First-principles data

PBEsol gives Li$_{5}$Cl$_{4}$Br (I4/mmm, no. 139) (remark: without LO-TO splitting) a top zone-centre optical mode of 368 cm⁻¹. Experiment gives LiBr0.2Cl0.8 (alloy, Fm-3m) a highest zone-centre phonon of 189 cm⁻¹ (film, 295 K, far-infrared transmission minimum).
PET-MAD-S 1.6 (machine-learned potential) predicts that TiPdSi2 (Pmc21) (remark: without LO-TO splitting) has a top zone-centre optical mode of 444 cm⁻¹.
MACE-MPA-0 (machine-learned potential) gives LiBiO3 (R-3) (on the lattice of LiNbO3) (remark: without LO-TO splitting) a top zone-centre optical mode of 584 cm⁻¹.
rVV10 gives HfPtS4 (P2/m) (remark: without LO-TO splitting) a top zone-centre optical mode of 332 cm⁻¹.
PET-OMat-S (machine-learned potential) predicts that InAlAsP (Pmn2$_{1}$, no. 31) (remark: without LO-TO splitting) has a top zone-centre optical mode of 406 cm⁻¹.
PBEsol predicts that HfZrGe$_{2}$O$_{8}$ (I$\bar{4}$m2, no. 119) (-3% (001) biaxial strain) (remark: without LO-TO splitting) has a top zone-centre optical mode of 944 cm⁻¹.
r²SCAN predicts that MgZnO$_{2}$ (P$\bar{3}$m1, no. 164) (+2.4% uniaxial deformation along [11$\bar{2}$0]) (remark: without LO-TO splitting) has a top zone-centre optical mode of 658 cm⁻¹.
PET-OMat-S (machine-learned potential) gives ZrNbO4 (P-4m2) (remark: without LO-TO splitting) a top zone-centre optical mode of 605 cm⁻¹.
PET-MAD-S 1.6 (machine-learned potential) predicts that B1 lithium chloride (uniaxial strain ∥ [111]: +2%, transverse dimensions constant) (remark: without LO-TO splitting) has a top zone-centre optical mode of 179 cm⁻¹. Measurements on LiCl (Fm-3m) find a highest zone-centre phonon of 201 cm⁻¹ (film, far-infrared transmission).
rigid-ion Morse (force field) gives MgZn$_{3}$O$_{4}$ (I$\bar{4}$2m, no. 121) (-3% (100) biaxial strain) (remark: without LO-TO splitting) a top zone-centre optical mode of 628 cm⁻¹.
PBEsol predicts that SnGeO4 (P21/c) (-1.6% biaxial strain in the (001) plane) (remark: without LO-TO splitting) has a top zone-centre optical mode of 737 cm⁻¹.
PBEsol gives B2 RuAl (Pm-3m) (+0.8% uniaxial strain along [001]) (remark: without LO-TO splitting) a top zone-centre optical mode of 323 cm⁻¹.
PBEsol gives TlScF4 (P4/mmm) (remark: without LO-TO splitting) a top zone-centre optical mode of 514 cm⁻¹.
PET-OMat-S (machine-learned potential) gives B$_{3}$NPAs (P3m1, no. 156) (remark: without LO-TO splitting) a top zone-centre optical mode of 937 cm⁻¹.
PBE gives TiZrN$_{2}$ (P4/mmm, no. 123) (under 4 GPa pressure) (remark: without LO-TO splitting) a top zone-centre optical mode of 570 cm⁻¹.
LDA predicts that SiSn (Pmma, no. 51) (-1.6% (001) biaxial strain) (remark: without LO-TO splitting) has a top zone-centre optical mode of 433 cm⁻¹.
PET-OMat-S (machine-learned potential) gives TiIrSi$_{2}$ (Pmmm, no. 47) (remark: without LO-TO splitting) a top zone-centre optical mode of 385 cm⁻¹.
PET-OMat-S (machine-learned potential) predicts that Sc$_{2}$MnFeO$_{6}$ (Fm$\bar{3}$m, no. 225) (remark: without LO-TO splitting) has a top zone-centre optical mode of 796 cm⁻¹.
PBEsol gives GaAl$_{2}$Sb$_{3}$ (Imm2, no. 44) (remark: without LO-TO splitting) a top zone-centre optical mode of 313 cm⁻¹.
Stillinger-Weber (force field) predicts that Hg$_{2}$SSe (P3m1, no. 156) (-2% (0001) biaxial strain) (remark: without LO-TO splitting) has a top zone-centre optical mode of 344 cm⁻¹.
PET-OMat-S+D3(BJ) (machine-learned potential) gives Ga$_{4}$SeS$_{3}$ (P3m1, no. 156) (+1% (0001) biaxial strain) (remark: without LO-TO splitting) a top zone-centre optical mode of 339 cm⁻¹.
PBEsol gives LiInO$_{2}$ (lithium indium oxide) (I4$_{1}$/amd, no. 141) (+2.4% (001) biaxial strain) (remark: without LO-TO splitting) a top zone-centre optical mode of 502 cm⁻¹.
PET-OMat-S (machine-learned potential) predicts that Cd$_{2}$SeTe (P3m1, no. 156) (+1.5% (0001) biaxial strain) (remark: without LO-TO splitting) has a top zone-centre optical mode of 161 cm⁻¹.
GFN1-xTB (tight binding) predicts that 2H-tungsten diselenide (under 4 GPa pressure) (remark: without LO-TO splitting) has a top zone-centre optical mode of 321 cm⁻¹. Experiment gives WSe2 (P63/mmc) at ambient pressure a highest zone-centre phonon of 310 cm⁻¹ (resonant Raman scattering).
optB88-vdW gives InGaPSb (R3m, no. 160) (fixed InGaAsSb cell) (remark: without LO-TO splitting) a top zone-centre optical mode of 293 cm⁻¹.
PET-OMAD-S (machine-learned potential) predicts that hexagonal close-packed palladium (-1% (10$\bar{1}$0) biaxial strain) (remark: without LO-TO splitting) has a top zone-centre optical mode of 237 cm⁻¹.
PET-OMat-S (machine-learned potential) gives CuAu-type copper indium diselenide (+1% (001) biaxial strain) (remark: without LO-TO splitting) a top zone-centre optical mode of 194 cm⁻¹. Experimentally, unstrained CuInSe2 (I-42d) has a highest zone-centre phonon of 212 cm⁻¹ (unpolarised far-infrared reflectivity).
PET-OMAD-S (machine-learned potential) predicts that Sn2Si4CGe5 (P1) (remark: without LO-TO splitting) has a top zone-centre optical mode of 697 cm⁻¹.
PBE gives HfVN$_{2}$ (P$\bar{6}$m2, no. 187) (+2.4% (0001) biaxial strain) (remark: without LO-TO splitting) a top zone-centre optical mode of 629 cm⁻¹.
GFN1-xTB (tight binding) gives InN (indium(III) nitride) (F$\bar{4}$3m, no. 216) (-1.5% (001) biaxial strain) (remark: without LO-TO splitting) a top zone-centre optical mode of 431 cm⁻¹. When InN (F-43m) is measured, the highest zone-centre phonon is 457 cm⁻¹ (film, Raman scattering).
Stillinger-Weber (force field) predicts that CdZnHg2Te4 (P-42m) (+3% uniaxial strain along [001]) (remark: without LO-TO splitting) has a top zone-centre optical mode of 247 cm⁻¹.
SevenNet-l3i5 (machine-learned potential) predicts that LaHfNO$_{2}$ (Pmma, no. 51) (remark: without LO-TO splitting) has a top zone-centre optical mode of 837 cm⁻¹.